LiSnCl3 in R-3
functional: DFT-PBE
formation energy: -1.33 eV per atom

AcThSnI in R3m
functional: DFT (r2SCAN)
formation energy: -0.83 eV per atom

YNi2SiP in I4mm
functional: DFT (r2SCAN)
formation energy: -1.02 eV per atom

TlCuZrS3 in Cmcm
functional: DFT (r2SCAN)
formation energy: -1.18 eV per atom

NaHg2InO4 in C2/m
functional: DFT (r2SCAN)
formation energy: -1.12 eV per atom

4H(b)-TaSe2
functional: DFT-PBEsol
formation energy: -0.84 eV per atom

Bi(CO3)F in Amm2
functional: hybrid DFT (HSE06)
formation energy: -1.60 eV per atom

TaMo2SbS6 in C2/m
functional: optB86b-vdW
formation energy: -0.91 eV per atom

CsMoO2F3 in Imma
functional: hybrid DFT (HSE06)
formation energy: -2.55 eV per atom

HfPt2 in I4/mmm
functional: DFT (r2SCAN)
formation energy: -1.11 eV per atom

SiAsCl in Pnnm
functional: r²SCAN+D4
formation energy: -0.65 eV per atom

Cd2ZnTeO6 in P-1
functional: r²SCAN+rVV10
formation energy: -1.39 eV per atom

Sc2ReC3 in P63/mmc
functional: DFT (r2SCAN)
formation energy: -0.35 eV per atom

CsAu2F7 in P1
functional: DFT (r2SCAN)
formation energy: -1.62 eV per atom

KAgCdAs4 in I-4m2
functional: DFT (r2SCAN)
formation energy: -0.12 eV per atom

Sc2InC in R-3m
functional: DFT (r2SCAN)
formation energy: -0.68 eV per atom

Ba2VN3 in P-1
functional: r²SCAN+rVV10
formation energy: -1.30 eV per atom

SiS4 in I41/amd
functional: r²SCAN+rVV10
formation energy: -0.28 eV per atom

ZnCl2 in Pna21
functional: r²SCAN+rVV10
formation energy: -1.42 eV per atom
lab value: formation enthalpy -1.434 eV per atom (at 298 K)

Na2Cr2O7 in C2/m, non-spin-polarized
functional: DFT (r2SCAN)
formation energy: -1.96 eV per atom
lab value: Na2Cr2O7 (P-1): formation enthalpy -1.8643 eV/atom (298 K)

CsAsF4 in P21
functional: DFT (r2SCAN)
formation energy: -2.58 eV per atom

Na3BO3 in P-62m
functional: DFT (r2SCAN)
formation energy: -2.09 eV per atom

YHF in R-3m
functional: r²SCAN+rVV10
formation energy: -2.37 eV per atom

Be(OH)2 in P212121
functional: r²SCAN+rVV10
formation energy: -1.85 eV per atom
lab value: formation enthalpy -907.1 kJ/mol, or -1.88 eV/atom (298.15 K)

Li2IrSn in F-43m
functional: DFT-PBEsol
formation energy: -0.39 eV per atom

PaRuGa2 in Cmcm
functional: DFT (r2SCAN)
formation energy: -0.57 eV per atom

NH4CuMoS4 in I-4
functional: r²SCAN+rVV10
formation energy: -0.49 eV per atom

SrRhTl3 in I4mm
functional: DFT (r2SCAN)
formation energy: -0.26 eV per atom

SrAg4Cd in P-6m2
functional: DFT (r2SCAN)
formation energy: -0.20 eV per atom

Ag2Cd5In4Se12 in P21
functional: r²SCAN+rVV10
formation energy: -0.61 eV per atom

CaMg4Hg in Cmmm
functional: DFT-PBEsol
formation energy: -0.16 eV per atom

Y5RuGa in P-1
functional: DFT (r2SCAN)
formation energy: -0.37 eV per atom